Q: What does r2SCAN meta-GGA give for Mg8B5N10I [Imma]?
A: The density is 2.42 g/cm³, the energy above competing phases is 13 meV/atom and the cohesive energy is 5.03 eV/atom.

Task: estimate the r2SCAN meta-GGA result for Si: silicon with 1 Al and 1 F added, in charge state +1, structure 054cb9.
Answer: energy from the start -0.67 eV

Task: estimate the RPBE result for the Ag3Pd/Ag(111) surface at 100 Pa and 150 °C.
Answer: lowest exchange energy with the second layer -0.19 eV and barrier of O + H 0.69 eV

Q: What does r2SCAN meta-GGA give for Lu9Sc3Ga20O48 [R32]?
A: The net moment is 0.00 μB/atom.

Q: What does r2SCAN meta-GGA give for BaScF5 [C2/m]?
A: The density is 4.44 g/cm³ and the cohesive energy is 5.70 eV/atom.

Q: What does VASP (RPBE) give for Pd/Rh/Pt(111) at +2% strain?
A: The d-band centre is -1.75 eV, the lowest exchange energy with the second layer is 0.29 eV, the height of OH above the scaling line is -0.11 eV and the overpotential of oxygen reduction is 0.997 V.

Q: What does r2SCAN meta-GGA give for SrCuC [C2/m]?
A: The net moment is 0.00 μB/atom.

Task: estimate the DFT (PBE) result for La2IrAg [Fm-3m].
Answer: volume 25.2 Å³/atom

Task: estimate the r2SCAN meta-GGA result for SrCuPS4 [Cc].
Answer: energy of formation -1.00 eV/atom

Task: estimate the HSE (33% exact exchange) result for SnSe, doped with 10^17.5 cm⁻³ Na, grown at 520 °C with anion share 1.
Answer: acceptor level 0.00300 eV

Task: estimate the DFT code (r²SCAN) result for GaSb, doped with 10^20.05 cm⁻³ Zn, grown at 700 °C with anion share 0.55 and 10^−1 bar of hydrogen, annealed at 400 °C.
Answer: log10 of the holes per cm³ 20.05, acceptor level 0.0106 eV, log10 of the compensating charge per cm³ 13.95, log10 of the solubility per cm³ 20.74 and supersaturation -0.498 eV

Q: What does r2SCAN meta-GGA give for Sr3O(CO4) [Pnma]?
A: The density is 4.84 g/cm³, the energy above competing phases is 69 meV/atom and the cohesive energy is 5.64 eV/atom.

Task: estimate the r2SCAN meta-GGA result for CuXeI [P4/nmm].
Answer: electronic permittivity by r2SCAN 3.51

Q: What does r²SCAN+rVV10 give for KI [Cmcm]?
A: The density is 3.42 g/cm³, the energy above competing phases is 36 meV/atom and the cohesive energy is 2.85 eV/atom.
When KI (Fm-3m) is measured, the cohesive energy is 125.1 kcal/mol, or 2.712 eV per atom. When KI (cubic, Fm-3m) is measured, the density is 3.12 g/cm³ (298 K).

Q: What does r2SCAN meta-GGA give for YCuGe [P6_3/mmc]?
A: The volume is 19.1 Å³/atom.

Task: estimate the r2SCAN meta-GGA result for TaO(AsO4) [P2_12_12_1].
Answer: density 5.23 g/cm³, energy above competing phases -56 meV/atom and cohesive energy 5.80 eV/atom

Task: estimate the DFT (PBEsol) result for Er3Ni2Bi3 [Imm2].
Answer: density 11.01 g/cm³ and states at Fermi level 0.15 per eV per atom

Q: What does r²SCAN+rVV10 give for TaReO6 [R3]?
A: The net moment is 0.00 μB/atom.

Task: estimate the r2SCAN meta-GGA result for zinc-blende ZnO.
Answer: density 5.70 g/cm³, energy above competing phases 9 meV/atom and cohesive energy 3.76 eV/atom
In experiments on ZnO (P63mc), the cohesive energy is 3.78 eV per atom (heats of formation). In experiments on ZnO (hexagonal, P63mc), the density is 5.66 g/cm³.

Q: What does r2SCAN meta-GGA give for La2Ir5B4 [Fmmm]?
A: The energy of formation is -0.81 eV/atom.

Task: estimate the DFT code (LDA, rigid bands) result for H|Ge1Si1|Br at −2% strain with 5×10¹² electrons per cm².
Answer: Stark shift of the gap 28 meV

Task: estimate the r²SCAN+rVV10 result for KBiO2 [C2/c].
Answer: volume 18.4 Å³/atom
As measured, KBiO2 (C2/c) has a volume of 18.92 Å³/atom (diffraction).

Q: What does r2SCAN meta-GGA give for a (0001) slab of Ba4Pd9Ag4H2 [R-3m]?
A: The surface energy is 0.27 J/m2.

Task: estimate the the learned potential PET-MAD (on structures that it relaxed and DFT didn't) result for NaNbN2 [R-3m] (ion: Na, by: vacancy).
Answer: migration barrier for Na by vacancies, by a learned potential 0.86 eV